Calculated properties

Q: What does r²SCAN+rVV10 give for Pt3Sn(111) on TiO2(110) (rutile structure)?
A: The interfacial distance is 2.06 angstrom.

Q: What does r²SCAN+rVV10 give for cubic PtSn2 (111) grown on trigonal SrMg2N2 (0001)?
A: The shortest distance across the interface is 2.18 angstrom and the interface dipole is 1.69 eV.

Q: What does r²SCAN+rVV10 give for orthorhombic SrCO3 (001) grown on chalcopyrite AgInTe2 (110)?
A: The W_sep is 0.234 J m⁻², the shortest distance across the interface is 2.17 angstrom and the interface dipole is -1.23 eV.

Q: What does r²SCAN+rVV10 give for orthorhombic GeS (100) grown on orthorhombic BiF3 (100)?
A: The W_sep is 0.469 J m⁻², the shortest distance across the interface is 2.75 angstrom and the interface dipole is -0.231 eV.

Task: estimate the r2SCAN result for Co3FeGe in Cmcm.
Answer: volume per atom 11.4 Å³/atom

Task: estimate the a dielectric-dependent hybrid+SOC result for the K0.5Ag0.5TaO3–LaScO3 heterointerface grown on PbSnO3(001) (remark: this method failed a lab check: barrier for electrons).
Answer: conduction band step from the first layer to the second layer 2.33 eV

Task: estimate the r²SCAN+rVV10 with HSE06 band edges result for a cubic PbSe (100)/cubic SnTe (100) stack, coincidence cell 4.
Answer: valence band step from the substrate to the film -0.704 eV and conduction band step from the substrate to the film -0.648 eV

Q: What does r2SCAN give for GaBe2CuS4 in I-4?
A: The modulus of rigidity (G) is 53 GPa and the elastic modulus is 134 GPa.

Task: estimate the r²SCAN+rVV10 result for tetragonal AgInSe2 (110) grown on cubic CdS (110).
Answer: W_sep 0.977 J m⁻², shortest distance across the interface 2.45 angstrom and interface dipole 0.173 eV

Task: estimate the r²SCAN+rVV10 result for cubic CdTe (110) grown on cubic MgAl2O4 (110).
Answer: W_sep 0.490 J m⁻², shortest distance across the interface 2.20 angstrom and interface dipole 0.176 eV

Q: What does r²SCAN+rVV10 give for fcc Pt (111) grown on SiC (110) [F-43m], coincidence cell 2?
A: The shortest distance across the interface is 2.07 angstrom and the interface dipole is 0.282 eV.

Task: estimate the r²SCAN+rVV10 with HSE06 band edges result for a tetragonal KN3 (112)/cubic GaAs (100) stack.
Answer: valence band step from the substrate to the film -2.65 eV and conduction band step from the substrate to the film 1.57 eV

Task: estimate the HSE06 result for CdSb-type zinc monoarsenide.
Answer: calculated Eg (direct) 1.39 eV and calculated Eg (with SOC) 0.90 eV
When it is measured, the band gap is 0.9 eV (diffuse reflectance).

Q: What does r²SCAN+rVV10 give for orthorhombic Rb2S5 (001) grown on monoclinic HgCdO2 (100)?
A: The W_sep is 0.472 J m⁻², the shortest distance across the interface is 2.86 angstrom and the interface dipole is -0.786 eV.

Q: What does r²SCAN+rVV10 give for tetragonal Bi2O2Te (101) grown on trigonal La2O3 (0001), coincidence cell 2?
A: The W_sep is 0.567 J m⁻², the shortest distance across the interface is 2.12 angstrom and the interface dipole is -0.534 eV.

Task: estimate the r2SCAN result for Cu3ScO6 in C2/m.
Answer: density 4.67 g/cc, E_compound − E_competing phases 129 meV per atom and cohesive energy (E_coh) 4.58 eV per atom